Calculated properties

Measurements on AuGa2 (Fm-3m) find a volume of 18.57 Å³/atom (diffraction). r²SCANh gives fluorite-type AuGa2 a volume per atom of 18.6 A^3/atom.
In the lab, CuFe2O4 (phase not stated) shows a static permittivity of 11.1 (298 K, magnitude of complex permittivity, at 172.5 MHz). r²SCAN, with HSE06's ε∞ predicts that inverse spinel CuFe2O4 in Imma has a static ε_r of 18.3.
PBE+D3 predicts that BaAl4Se7 in Pc has a heat of formation of -1.08 eV atom⁻¹.
Measurements on Co2SiO4 (Pnma) find a formation enthalpy of -1398.7 kJ/mol (orthorhombic, 298 K). PBE0 predicts that dicobalt silicate (Co2SiO4) in Pnma has a heat of formation of -2.13 eV atom⁻¹.
Measurements on IrS2 (Pnma) find an optical gap of 0.9 eV (298 K). r²SCAN0 predicts that iridium disulphide (IrS2) in Pnma has a calculated VBM–CBM gap of 2.21 eV.
When Co2FeSi (Fm-3m) is measured, the formation enthalpy is -154 kJ/mol (powder, 298 K, high-temperature direct synthesis calorimetry). B3LYP gives Heusler Co2FeSi a heat of formation of -0.32 eV atom⁻¹.
In experiments on HgIn2S4 (Fd-3m), a = 10.812 Å (spinel). revPBE+D3 gives spinel mercury thioindate an a-axis lattice constant of 10.881 Å.
AM05 gives Ba2B6O9(OH)4 in P2_1 an a-axis lattice constant of 6.848 Å, a b-axis length of 8.727 Å, a length of lattice vector c of 8.499 Å and a β of 101.02 deg.
Measurements on LaCoGe3 (I4mm) find a = 4.351, c = 9.872 Å (tetragonal BaNiSn3 type, 300 K, powder X-ray diffraction). BLYP predicts that LaCoGe3 in I4mm has an a-axis lattice constant of 4.464 Å and a length of lattice vector c of 10.155 Å.
Experiment gives Ag8GeS6 (Pna21) a = 15.147, b = 7.47, c = 10.585 Å (298 K, powder XRD, on the paper's own axes). AM05 predicts that Ag8GeS6 in Pna21 (remark: it relaxed far from the starting structure) has an a-axis lattice constant of 14.932 Å, a b-axis length of 7.464 Å and a length of lattice vector c of 10.480 Å.
RPBE predicts that CsCl-type LuPd in Pm-3m has a magnetic moment of 0.00 μB/atom.
As measured, LaAg (Pm-3m) has a C11 of 60.3 GPa (270 K, elastic constant measurement) and a C12 of 43.2 GPa (270 K, elastic constant measurement). PBEsol gives CsCl-type LaAg a G (polycrystalline average) of 14.8 GPa, an isotropic Young's modulus of 40.9 GPa, a Poisson's ratio (polycrystalline average) of 0.383, a second-order elastic constant C11 of 68.0 GPa, a second-order elastic constant C12 of 53.6 GPa and a second-order elastic constant C13 of 53.6 GPa.
r²SCAN0 predicts that tetragonal BiOI in P4/nmm (remark: without LO-TO splitting) has a highest-frequency Γ mode without LO–TO splitting of 477 cm⁻¹.
B3LYP gives KZn4(BO3)3 in P2/c a calculated direct band gap of 4.94 eV.
optB86b-vdW predicts that strontium magnesium tetrafluoride (SrMgF4) in P2_1 has a heat of formation of -3.88 eV atom⁻¹.
In experiments on Ni3P (I-4), a = 8.956, c = 4.389 Å (Ni3P type, annealed at 700 C, multiphase sample, XRD). optB88-vdW gives Ni3P in I-4 an a-axis lattice constant of 8.984 Å and a length of lattice vector c of 4.378 Å.